First-principles data

MnGeS2 [No. 12] ((001)-plane biaxial strain: -1.5%) was studied in DFT-r2SCAN, where its magnetic moment equals 0.00 μB per atom.
CoCu3Al5 [P2/m] (at 4 GPa) was studied in DFT-PBE, where its magnetic moment equals 0.04 μB per atom.
CoCuAl [No. 156] was studied in DFT-PBEsol, where its magnetic moment equals 0.33 μB per atom.
When unstrained NaCrSe2 (R-3m) is measured, the saturation moment per atom is 0.75 μB (single crystal, in a saturating field, 2 K, SQUID magnetometry). Within PW91, NaCrSe2 [No. 166] ((0001)-plane biaxial strain: +1%) is found to have a magnetic moment of 0.75 μB per atom.
Within MS2, TaV2MoS6 [R3] (remark: not the ground state; doubtful) is found to have a magnetic moment of 0.32 μB per atom.
Within WC, FeNiB [No. 69] is found to have a magnetic moment of 0.62 μB per atom.
Within DFT-HSE06, NbZrCrN3 [No. 107] (remark: not the ground state) is found to have a magnetic moment of 0.39 μB per atom.
A 2D form of vanadium(IV) sulfide (both in-plane lattice constants changed by +2.4%) was studied in DFT (LDA) (remark: doubtful), where its magnetic moment equals 0.00 μB per atom.